Simulation summary

[DFT-PBEsol] rhombohedral Ca2Cu3Sb in R-3m, rhombohedral: formation energy per atom = -0.26 eV atom⁻¹
[SCAN] cubic BaMg in Pm-3m, cubic: volume per atom = 41.1 A^3/atom
[r2SCAN50] wurtzite AlP in P63mc, +1.6% biaxial strain in the (0001) plane: calculated minimum direct band gap = 5.216 eV; vs measured: unstrained AlP (F-43m): smallest direct gap 3.6 eV (298 K, at zone centre)
[MACE-MPA-0 (machine-learned potential)] tetragonal Ca2P in I41/amd, tetragonal: formation energy per atom = -0.87 eV atom⁻¹
[N12] tetragonal Cu4MnSe4 in I-42m, tetragonal, at a pressure of 4 GPa: electronic DOS in a window of about ±0.2 eV centered on the Fermi energy = 0.340 states/eV per atom, spin polarisation of the electronic states near the Fermi level = 99.82 %, maximum site-projected spin moment = 2.935 μB
[DFT-PBEsol] triclinic BaCaGe4Se10 in P1, triclinic: bulk modulus K = 30 GPa
[hybrid DFT (HSE06)] tetragonal In2N4SiZn in I-42m, tetragonal: formation energy per atom = -0.34 eV atom⁻¹
[PET-OMat-S (machine-learned potential)] hexagonal AgCuO4V2 in P-6m2, hexagonal (remark: doubtful: it relaxed to a cell whose proportions differ from the given one's by over 8%): C44 = 17.20 GPa, ν (Hill average) = 0.390, polycrystalline longitudinal elastic wave velocity vl = 5.653 km s⁻¹, transverse acoustic velocity vT in polycrystalline form = 2.397 km s⁻¹, Debye temperature ΘD from the average sound velocity = 348.5 K
[DFT (r2SCAN)] monoclinic As2Ba in P21/m, monoclinic: electronic DOS in a window of about ±0.2 eV centered on the Fermi energy = 0.187 states/eV per atom
[DFT (r2SCAN)] tetragonal CuGaTe4Zn2 in I-42m, tetragonal, (100) in-plane biaxial strain of +0.8% (remark: without LO-TO splitting): highest Γ-point phonon frequency = 199 cm⁻¹
[DFT (LDA)] hexagonal LaSi3Ta in P63/mmc, hexagonal: formation energy per atom = -0.66 eV atom⁻¹
[DFT-PBEsol] EuGe2-type BaSi2 (remark: without LO-TO splitting): highest Γ-point phonon frequency = 415 cm⁻¹; vs measured: BaSi2 (orthorhombic, Pnma): highest zone-centre phonon 486 cm⁻¹ (film, Raman microscopy)
[hybrid DFT (HSE06)] orthorhombic InLiS2 in Pmn21, orthorhombic: calculated minimum direct band gap = 2.260 eV; vs measured: InLiS2 (orthorhombic, Pna21): band gap 3.57 eV (direct)
[hybrid DFT (HSE06)] CoAgTe4 in P2/m: volume per atom = 25.8 A^3/atom
[DFT (LDA)] orthorhombic BaSnZn in Cmcm, orthorhombic: electronic DOS in a window of about ±0.4 eV centered on the Fermi energy = 0.356 states/eV per atom
[hybrid DFT (HSE06)] trigonal CdI6RhTl in P312, trigonal: calculated minimum direct band gap = 2.144 eV